DFT results

| compound | symmetry | case | measured | functional | remark | result |
|---|---|---|---|---|---|---|
| TaZrHfS$_6$ | P312, No. 149 | neutral O at an interstitial site, 27-site supercell | - | MS-B86bl | - | DOS within ~0.4 eV of E$_F$ 0.309 states/eV per atom |
| Co$_7$Ti$_4$Ge$_6$ | Im$\bar{3}$m, No. 229 | substitutional Ga impurity at the Ge site, on 1 of 12 sublattice sites | - | GGA-PBEsol | - | DOS within ~0.4 eV of E$_F$ 0.706 states/eV per atom |
| AlPt$_2$MgBa | I$\bar{4}$m2, No. 119 | - | - | r²SCAN | - | V/N 22 Å3/atom |
| In$_3$As$_2$Sb | Cmc2$_1$, No. 36 | - | - | GGA-PBEsol | - | B$_0$ 50 GPa |
| Al$_2$Mg$_2$Se$_3$Te$_2$ | P$\bar{3}$m1, No. 164 | two-dimensional crystal, 1-layer slab | - | GAM | doubtful: it includes the strain energy of another functional's geometry | heat of formation -0.3 eV per atom |
| AlCu$_4$ | - | (110)-oriented slab, approx. thickness: 12 Å, orientation: {210} (parent cubic basis), substitution: Ni for outermost Cu | - | GGA-PBEsol | - | electron work function 4.5 eV |
| LiMnZrS4 | Imma | - | - | r²SCAN | - | V/N 20 Å3/atom |
| MoPt2-type Pt$_2$W | - | substitutional In impurity at the W site, on 1 of 9 sublattice sites | - | LDA | doubtful: it includes the strain energy of another functional's geometry | substitution energy E$_{sub}$ 0.7 eV |
| HfZrN2 | P-6m2 | - | - | LAK | - | DOS within ~0.4 eV of E$_F$ 0.239 states/eV per atom |
| Ta8Co | I4/mmm | (110) surface, 6.8 Å film | - | r2SCAN+rVV10 | doubtful: it includes the strain energy of another functional's geometry | specific surface energy 3.1 J/m2 |
| La2Fe3CoAs2N2 | Cm | - | - | MACE-MPA-0 (machine-learned potential) | - | B$_0$ 93 GPa |
| Al3PAs2 | P63mc | (10-10) surface, 10.3 Å film | - | HSEsol | - | IP 5.9 eV |
| BiTi$_2$Zr$_2$Sb | I4mm, No. 107 | - | - | GGA-PBEsol | - | DOS within ~0.2 eV of E$_F$ 0.641 states/eV per atom; polycrystalline shear modulus in the Voigt-Reuss-Hill approximation 42.87 GPa; VRH Young's modulus 114.9 GPa; second-order elastic constant C$_{11}$ 157.7 GPa; second-order elastic constant C$_{12}$ 100.6 GPa; second-order elastic constant C$_{13}$ 92.40 GPa |
| Sn$_2$Pd$_4$Ca | I4/mcm, No. 140 | substitutional Li impurity at the Pd site, on 1 of 16 sublattice sites | - | r²SCAN | - | substitution energy E$_{sub}$ 0.0 eV |
| CrMo2C2 | C2/m | - | - | GGA-PBEsol | - | DOS within ~0.4 eV of E$_F$ 0.781 states/eV per atom; DOS spin polarization near E$_F$ 24.83 %; polycrystalline shear modulus in the Voigt-Reuss-Hill approximation 110.5 GPa; VRH Young's modulus 293.6 GPa; maximum spin magnetic moment on a single atom 1.145 μ_B; Poisson's ratio (Voigt–Reuss–Hill average) 0.328 |
| Mg2SiO4 | P-3m1 | Ni substituting for Mg (site 2 of 2), 1 in 12 | - | r²SCAN | - | total spin magnetic moment of the cell 2 μ_B; maximum spin magnetic moment on a single atom 1.668 μ_B |
| Pb4TeSO10 | Cm | - | - | r2SCAN+rVV10 | - | directionally averaged hole effective mass (harmonic mean) 1.719 m₀ |
| Nb$_2$Ti$_5$HfN$_8$ | I4/mmm, No. 139 | substitutional Fe impurity at the Ti site (site 1 of 2), dopant: Fe, 20% | - | AM05 | - | DOS within ~0.4 eV of E$_F$ 0.432 states/eV per atom; DOS spin polarization near E$_F$ -2.46 %; total spin magnetic moment of the cell 2.844 μ_B; maximum spin magnetic moment on a single atom 2.659 μ_B |
| InGa4BAs6 | P-4m2 | Sn substituting for In, 1 in 4 | - | r²SCAN | - | lattice constant a 3.953 Å; unit cell dimension c 16.98 Å; avg. dopant–NN distance (4 neighbors) 2.606 Å; per-atom volume change ΔV/V$_0$ 0.539 % |
| Cu$_4$Ag$_3$ | R3, No. 146 | neutral Ag vacancy, 28-site supercell | - | r²SCAN | - | mean outward displacement of first-shell atoms from the defect site -0.060 Å; greatest distance moved by any host atom 0.431 Å |
| alpha-quartz GeO2 | P3221 | - | volume 13.54 Å³/atom (298 K, diffraction) | GGA-PBEsol | - | V/N 14 Å3/atom |
| Cs2ZrCl4Br2 | C2/m | (110) surface, 12.7 Å film | - | HSE06 | - | specific surface energy 0.1 J/m2 |
| Al$_3$GaIn$_2$N$_6$ | Pm, No. 6 | substitutional Sn impurity at the Al site (site 3 of 3), on 1 of 6 sublattice sites | - | r²SCAN | - | lattice constant a 4.674 Å; b lattice parameter 3.289 Å; unit cell dimension c 9.883 Å; avg. dopant–NN distance (4 neighbors) 2.096 Å; per-atom volume change ΔV/V$_0$ 4.382 % |
| MgPb2S3 | P-3m1 | (11-20) surface, 12.0 Å film | - | LDA | doubtful: the cells may differ in a second way, such as a distortion that only some of them made, so their differences needn't come from the stated change | electron affinity χ 3.7 eV |